Relaxed structures from a DFT study of Na on Ti's site in TiO2 (P42/mnm)

They can include metastable forms and reference structures, such as a clean host or a free molecule. Learned potentials proposed many of the starting structures, and made any amorphous part.

A periodic cell (NaO52Ti25, charge -1), relaxed in r2SCAN with forces of up to 0.15 eV/Å left:
78
Lattice="9.1927 0 -2.9531 0 4.5963 -8.8593 4.5963 9.1927 0" pbc="T T T"
Ti 6.977 6.866 -10.376
Ti 11.519 11.476 -10.363
O 10.104 8.29 -10.322
O 8.278 10.03 -10.345
O 10.08 12.904 -10.281
O 8.218 5.533 -10.185
Ti 9.174 4.616 -8.928
O 10.573 6.008 -8.854
O 3.243 7.824 -8.853
Ti 4.648 9.239 -8.901
Ti 4.61 4.696 -8.835
O 1.507 6.051 -8.842
O 5.948 6.055 -8.838
O 7.784 7.821 -8.833
Ti 9.241 9.126 -8.806
O 6.045 10.623 -8.829
O 10.565 10.585 -8.847
O 12.363 12.385 -8.842
O 7.753 12.489 -8.821
O 5.486 3.722 -7.378
O 8.267 5.512 -7.352
Ti 11.423 6.837 -7.362
Ti 2.32 6.894 -7.393
Ti 6.901 6.883 -7.41
O 5.504 8.309 -7.398
O 10.077 8.292 -7.358
O 3.71 10.121 -7.396
O 8.315 10.104 -7.386
O 12.872 10.095 -7.419
Ti 11.429 11.549 -7.427
O 3.713 5.515 -7.324
Ti 6.849 11.531 -7.299
O 0.967 3.62 -7.151
Ti 4.562 9.112 -5.962
O 7.761 3.225 -5.928
Ti 9.157 4.579 -5.938
O 6.01 6.03 -5.878
O 10.546 5.982 -5.908
O 3.192 7.81 -5.885
O 7.802 7.827 -5.905
O 12.308 7.805 -5.944
Ti 9.179 9.328 -5.885
O 6.029 10.555 -5.864
O 10.546 10.644 -5.902
O 3.264 3.161 -5.824
Ti 4.623 4.592 -5.833
O 12.873 10.104 -4.621
Ti 6.975 6.991 -4.5
O 5.513 8.319 -4.513
Ti 7.01 2.227 -4.44
Ti 2.231 2.261 -4.406
O 0.884 3.666 -4.367
O 10.082 3.688 -4.443
O 5.552 3.814 -4.351
O 3.672 5.502 -4.421
O 8.222 5.484 -4.375
Ti 11.488 6.949 -4.421
O 10.084 8.311 -4.443
O 8.294 10.088 -4.384
Ti 4.503 9.224 -3.073
O 6.023 1.403 -2.961
O 7.847 3.144 -2.958
Ti 9.251 4.582 -2.985
O 12.265 7.723 -2.957
O 1.426 1.31 -2.908
O 3.193 3.195 -2.946
Ti 4.471 4.508 -2.931
O 10.535 5.975 -2.943
O 7.874 7.778 -2.937
Ti 9.25 9.165 -2.934
O 5.771 6.371 -2.806
O 5.44 7.595 -2.039
O 3.725 0.921 -1.48
O 5.531 3.776 -1.503
O 3.655 5.492 -1.457
Ti 2.283 2.257 -1.407
Ti 7.153 6.866 -1.359
Na 4.711 9.049 -0.078

A periodic cell (NaO52Ti25, charge +1), relaxed in r2SCAN with forces of up to 0.29 eV/Å left:
78
Lattice="9.1927 0 -2.9531 0 4.5963 -8.8593 4.5963 9.1927 0" pbc="T T T"
Ti 6.994 6.806 -10.385
Ti 11.546 11.501 -10.358
O 10.101 8.307 -10.295
O 8.271 10.028 -10.341
O 10.077 12.912 -10.296
O 8.234 5.503 -10.219
Ti 9.157 4.578 -8.93
O 5.961 6.034 -8.854
O 7.783 7.813 -8.858
Ti 4.703 9.203 -8.92
O 6.043 10.603 -8.861
Ti 4.66 4.623 -8.84
O 10.565 6.003 -8.831
O 1.52 6.066 -8.751
O 3.242 7.845 -8.799
Ti 9.214 9.175 -8.815
O 10.557 10.599 -8.85
O 12.354 12.382 -8.825
O 7.731 12.488 -8.844
O 12.863 10.068 -7.456
O 5.473 3.708 -7.358
O 8.271 5.496 -7.355
Ti 11.368 6.842 -7.353
Ti 6.949 6.88 -7.447
O 5.518 8.298 -7.414
O 10.064 8.305 -7.357
O 3.725 10.135 -7.404
O 8.325 10.129 -7.361
Ti 6.805 11.487 -7.391
Ti 11.45 11.475 -7.413
O 3.729 5.532 -7.336
Ti 2.278 6.928 -7.329
O 0.965 3.598 -7.144
Ti 4.574 9.157 -6.022
O 3.266 3.199 -5.862
O 7.753 3.229 -5.928
Ti 9.184 4.562 -5.94
Ti 4.622 4.759 -5.911
O 6.017 6.037 -5.875
O 10.527 5.966 -5.903
O 7.825 7.816 -5.933
O 12.223 7.817 -5.883
Ti 9.191 9.298 -5.884
O 6.046 10.562 -5.868
O 3.217 7.798 -5.832
O 10.63 10.59 -5.837
O 8.852 1.065 -4.767
Ti 2.345 2.397 -4.564
Ti 7.03 6.984 -4.505
O 5.58 8.333 -4.536
Ti 6.818 2.524 -4.444
O 0.879 3.641 -4.363
O 10.104 3.707 -4.419
O 5.529 3.808 -4.353
O 3.648 5.497 -4.407
O 8.227 5.47 -4.369
Ti 11.38 6.915 -4.358
O 10.032 8.29 -4.425
O 8.247 10.105 -4.375
Ti 4.437 8.977 -3.204
O 6.065 1.378 -3.02
O 7.849 3.138 -2.964
Ti 9.238 4.564 -2.979
O 12.258 7.738 -2.977
O 3.124 3.132 -2.94
Ti 4.361 4.533 -2.896
O 10.526 5.975 -2.906
O 5.796 6.269 -2.851
O 7.86 7.796 -2.947
Ti 9.232 9.247 -2.934
O 1.007 1.198 -2.455
O 5.412 7.478 -2.089
O 3.697 0.934 -1.488
O 5.486 3.736 -1.534
O 3.625 5.466 -1.456
Ti 7.167 6.89 -1.431
Ti 2.34 2.31 -1.272
Na 4.787 8.998 -0.116

A periodic cell (NaO128Ti63, charge -1), relaxed in r2SCAN:
192
Lattice="-9.1927 -9.1927 0 9.1927 -9.1927 0 0 -9.1927 11.8124" pbc="T T T"
O 5.951 -12.413 0.001
O -6.02 -10.513 0.029
Ti -4.545 -9.139 0.012
O -3.182 -7.777 0.01
O -5.967 -5.97 0
O 1.458 -3.189 0.01
Ti -4.497 -13.883 0.051
Ti 2.292 -16.103 1.447
Ti 2.323 -11.482 1.447
Ti 6.917 -11.481 1.442
Ti -2.21 -16.185 1.454
O -3.671 -14.713 1.497
O 0.908 -14.684 1.485
O -5.446 -12.907 1.463
O -0.894 -12.898 1.466
O 3.694 -12.888 1.482
Ti -6.931 -11.489 1.549
Ti -2.289 -11.501 1.475
O -3.684 -10.092 1.465
O 0.911 -10.086 1.454
O 5.489 -10.088 1.482
O -5.469 -8.286 1.494
O -0.896 -8.281 1.457
O 3.704 -8.287 1.464
Ti 2.306 -6.891 1.478
Ti -2.26 -6.846 1.494
O -3.684 -5.496 1.476
O 0.907 -5.496 1.471
O -0.871 -3.684 1.48
O -0.926 -17.457 1.614
O -8.203 -10.197 1.713
Ti 0.008 -18.388 2.898
Ti -4.603 -13.771 2.945
Ti 4.612 -13.802 2.939
O 1.399 -12.385 2.934
O -1.389 -10.591 2.935
O 3.2 -10.585 2.944
Ti -0.007 -9.175 2.906
Ti 4.621 -9.173 2.949
O -3.186 -7.785 2.944
O 1.407 -7.796 2.94
O 3.201 -5.995 2.948
O -3.205 -16.975 2.977
O 1.41 -16.971 2.969
O -1.391 -15.16 2.963
O 3.216 -15.176 2.973
Ti -0.008 -13.799 2.955
O -7.744 -12.454 3
O -3.185 -12.39 2.951
O 5.988 -12.408 2.971
O -5.924 -10.632 2.998
O 7.781 -10.602 2.968
Ti -4.587 -9.204 2.956
O -1.392 -5.98 2.958
Ti 0.017 -4.593 2.958
O 3.694 -17.489 4.429
Ti -2.26 -16.059 4.402
Ti 2.307 -16.076 4.407
O -3.68 -14.693 4.438
O 0.913 -14.665 4.437
O 5.492 -14.682 4.449
O -5.488 -12.907 4.442
O -0.875 -12.869 4.439
O 3.688 -12.878 4.423
O 8.302 -12.897 4.435
Ti -2.282 -11.483 4.436
Ti 2.279 -11.511 4.362
Ti 6.894 -11.504 4.4
O -3.674 -10.074 4.437
O 0.905 -10.099 4.386
O 5.503 -10.086 4.428
O -0.903 -8.284 4.386
O 3.704 -8.292 4.432
Ti -2.318 -6.9 4.431
Ti 2.304 -6.899 4.44
O 0.899 -5.51 4.433
O 0.929 -19.295 4.48
O -0.901 -17.476 4.465
Ti -6.886 -11.476 4.466
Ti 0.011 -9.221 5.833
O -1.391 -19.792 5.906
Ti 0.007 -18.383 5.866
Ti 4.59 -18.383 5.902
Ti -4.545 -18.346 5.894
O -3.185 -16.971 5.903
O 5.988 -16.982 5.9
O 1.385 -16.949 5.925
O -5.99 -15.207 5.913
O -1.364 -15.178 5.925
O 3.201 -15.17 5.913
Ti -4.594 -13.811 5.888
Ti 0.035 -13.757 5.92
Ti 4.558 -13.745 5.893
O -7.784 -12.409 5.92
O -3.206 -12.394 5.879
O 1.426 -12.36 5.914
O 5.978 -12.382 5.919
O -5.978 -10.601 5.92
O -1.404 -10.589 5.895
O 3.234 -10.572 5.873
O 1.396 -7.794 5.885
O -1.397 -6 5.899
Ti 0.009 -4.607 5.907
Ti 2.403 -11.381 7.292
O 0.936 -10.072 7.265
O -0.909 -8.301 7.322
O -0.89 -22.086 7.376
Ti -2.279 -20.679 7.364
Ti 2.299 -20.695 7.395
O -3.663 -19.268 7.372
O 0.913 -19.281 7.39
O -5.481 -17.498 7.379
O -0.904 -17.484 7.393
O 3.679 -17.477 7.373
Ti -6.896 -16.116 7.402
Ti -2.298 -16.1 7.351
Ti 2.297 -16.062 7.373
Ti 6.869 -16.058 7.369
O -8.297 -14.716 7.388
O -3.683 -14.703 7.378
O 5.498 -14.679 7.356
O 0.955 -14.573 7.448
O -5.497 -12.899 7.376
O -0.911 -12.877 7.375
O 3.649 -12.892 7.42
Ti -2.359 -11.509 7.389
O -3.724 -10.09 7.374
Ti -0.083 -9.174 8.733
Ti 0.008 -18.379 8.829
O 5.975 -16.979 8.826
O -5.993 -15.198 8.828
O 7.787 -15.175 8.826
Ti -4.609 -13.813 8.842
O -3.22 -12.418 8.832
O -1.479 -10.581 8.81
Ti -0.003 -22.998 8.856
O -3.192 -21.587 8.855
O 1.396 -21.588 8.858
O -1.388 -19.788 8.862
O 3.196 -19.785 8.858
Ti -4.556 -18.374 8.859
Ti 4.584 -18.36 8.852
O -7.76 -17.076 8.872
O -3.172 -16.983 8.861
O 1.386 -16.956 8.859
O -1.397 -15.179 8.863
O 3.234 -15.205 8.861
Ti -0.137 -13.821 8.875
Ti 4.672 -13.844 8.867
O 3.28 -10.605 8.857
O 1.183 -12.013 8.988
O 0.853 -10.796 9.756
O 8.3 -17.493 10.132
O 0.906 -23.891 10.32
O -0.893 -22.095 10.337
O 3.689 -22.089 10.32
Ti -2.281 -20.69 10.331
Ti 2.302 -20.691 10.323
O 0.912 -19.28 10.329
O 5.469 -19.283 10.318
O -5.452 -17.474 10.33
O -0.902 -17.481 10.33
O 3.689 -17.478 10.339
Ti 7.004 -16.189 10.321
Ti 2.306 -16.067 10.329
O -3.691 -14.701 10.328
O 5.533 -14.712 10.326
O 0.936 -14.613 10.303
O 3.727 -12.942 10.324
O -3.684 -19.289 10.356
Ti -6.9 -16.115 10.37
Ti -2.302 -16.089 10.364
O -0.931 -12.897 10.36
Ti -2.32 -11.463 10.358
Ti 2.58 -11.525 10.436
Na 0.153 -9.371 11.725
O -1.36 -24.421 11.797
Ti 0.013 -22.995 11.811
O -3.181 -21.596 11.804
O 1.404 -21.589 11.806
O 7.689 -19.868 11.799
O -1.386 -19.787 11.807
O 3.209 -19.787 11.801
Ti 0.013 -18.385 11.781
Ti 4.606 -18.379 11.811
O 1.392 -16.966 11.798
O 6.031 -17.021 11.793
O -7.683 -16.935 11.81
O -1.373 -15.18 11.806
O 3.215 -15.191 11.81
Ti -4.601 -13.783 11.797
Ti 0.056 -13.747 11.809

A periodic cell (NaO52Ti25, charge -1), relaxed in HSE06 with forces of up to 0.14 eV/Å left:
78
Lattice="9.1927 0 -2.9531 0 4.5963 -8.8593 4.5963 9.1927 0" pbc="T T T"
Ti 6.994 6.857 -10.376
Ti 11.52 11.469 -10.364
O 10.094 8.293 -10.318
O 8.28 10.029 -10.346
O 10.073 12.912 -10.283
O 8.225 5.541 -10.16
Ti 9.182 4.622 -8.926
O 3.232 7.822 -8.852
Ti 4.654 9.253 -8.91
Ti 4.608 4.704 -8.838
O 10.585 6.013 -8.849
O 1.517 6.066 -8.846
O 5.953 6.051 -8.831
O 7.774 7.817 -8.827
Ti 9.242 9.121 -8.801
O 6.047 10.634 -8.822
O 10.566 10.592 -8.839
O 12.353 12.379 -8.843
O 7.753 12.477 -8.823
O 5.477 3.73 -7.373
Ti 11.421 6.831 -7.353
Ti 2.326 6.904 -7.397
Ti 6.896 6.874 -7.415
O 5.493 8.313 -7.399
O 10.073 8.297 -7.365
O 3.711 10.115 -7.393
O 8.324 10.091 -7.377
O 12.878 10.085 -7.42
Ti 11.413 11.571 -7.437
O 3.716 5.512 -7.334
O 8.271 5.504 -7.346
Ti 6.839 11.543 -7.293
O 0.967 3.622 -7.135
Ti 4.561 9.095 -5.973
O 7.751 3.218 -5.924
Ti 9.152 4.571 -5.944
O 6.017 6.037 -5.881
O 10.55 5.985 -5.911
O 3.191 7.803 -5.889
O 7.799 7.818 -5.903
O 12.309 7.794 -5.939
Ti 9.187 9.346 -5.886
O 6.039 10.567 -5.861
O 10.553 10.646 -5.903
O 3.251 3.161 -5.822
Ti 4.615 4.592 -5.821
O 12.876 10.102 -4.639
Ti 6.988 6.997 -4.516
O 5.509 8.325 -4.525
Ti 7.027 2.207 -4.439
Ti 2.225 2.252 -4.406
O 0.876 3.667 -4.359
O 10.073 3.693 -4.436
O 5.526 3.819 -4.358
O 3.676 5.503 -4.42
O 8.231 5.476 -4.375
Ti 11.479 6.951 -4.417
O 10.087 8.32 -4.438
O 8.306 10.083 -4.388
Ti 4.492 9.231 -3.1
O 6.034 1.406 -2.953
O 7.834 3.138 -2.956
Ti 9.252 4.587 -2.992
O 12.255 7.698 -2.955
O 1.429 1.32 -2.911
O 3.19 3.194 -2.948
Ti 4.45 4.487 -2.929
O 10.534 5.97 -2.941
O 7.882 7.774 -2.948
Ti 9.25 9.16 -2.932
O 5.788 6.402 -2.801
O 5.47 7.595 -2.058
O 3.727 0.914 -1.474
O 5.514 3.788 -1.5
O 3.661 5.49 -1.456
Ti 2.281 2.257 -1.397
Ti 7.166 6.864 -1.36
Na 4.711 9.041 -0.078

A periodic cell (NaO52Ti25, charge -1), relaxed in DD-RSH-CAM with forces of up to 0.15 eV/Å left:
78
Lattice="9.1927 0 -2.9531 0 4.5963 -8.8593 4.5963 9.1927 0" pbc="T T T"
Ti 6.992 6.855 -10.369
Ti 11.516 11.466 -10.362
O 10.091 8.295 -10.316
O 8.287 10.03 -10.343
O 10.072 12.915 -10.288
O 8.222 5.549 -10.137
Ti 9.186 4.617 -8.919
O 3.231 7.823 -8.854
Ti 4.649 9.248 -8.907
Ti 4.613 4.698 -8.839
O 10.593 6.016 -8.848
O 1.527 6.073 -8.846
O 5.957 6.053 -8.828
O 7.77 7.818 -8.825
Ti 9.235 9.129 -8.802
O 6.053 10.635 -8.825
O 10.567 10.592 -8.836
O 12.349 12.373 -8.845
O 7.761 12.465 -8.826
O 5.478 3.734 -7.371
Ti 11.429 6.841 -7.358
Ti 2.325 6.902 -7.396
Ti 6.897 6.877 -7.411
O 5.49 8.316 -7.4
O 10.074 8.299 -7.368
O 3.713 10.107 -7.394
O 8.328 10.087 -7.372
O 12.882 10.079 -7.422
Ti 11.415 11.57 -7.433
O 3.721 5.508 -7.337
O 8.274 5.502 -7.344
Ti 6.834 11.548 -7.294
O 0.965 3.625 -7.136
Ti 4.565 9.101 -5.971
O 7.748 3.216 -5.924
Ti 9.154 4.576 -5.942
O 6.022 6.041 -5.879
O 10.553 5.986 -5.917
O 3.194 7.799 -5.892
O 7.798 7.815 -5.904
O 12.312 7.789 -5.936
Ti 9.195 9.334 -5.889
O 6.041 10.573 -5.864
O 10.556 10.647 -5.905
O 3.244 3.162 -5.825
Ti 4.612 4.597 -5.824
O 12.873 10.104 -4.655
Ti 6.989 7.002 -4.511
O 5.509 8.328 -4.527
Ti 7.023 2.209 -4.441
Ti 2.23 2.253 -4.408
O 0.873 3.669 -4.358
O 10.068 3.695 -4.435
O 5.512 3.817 -4.361
O 3.676 5.5 -4.418
O 8.237 5.479 -4.378
Ti 11.473 6.938 -4.418
O 10.087 8.322 -4.437
O 8.311 10.08 -4.394
Ti 4.489 9.226 -3.098
O 6.04 1.403 -2.953
O 7.83 3.136 -2.956
Ti 9.247 4.582 -2.988
O 12.248 7.679 -2.957
O 1.429 1.326 -2.915
O 3.182 3.187 -2.949
Ti 4.441 4.481 -2.932
O 10.535 5.965 -2.943
O 7.886 7.771 -2.947
Ti 9.247 9.168 -2.934
O 5.804 6.407 -2.804
O 5.487 7.597 -2.064
O 3.73 0.91 -1.473
O 5.503 3.788 -1.504
O 3.665 5.485 -1.463
Ti 2.283 2.258 -1.4
Ti 7.165 6.86 -1.36
Na 4.669 9.079 -0.052
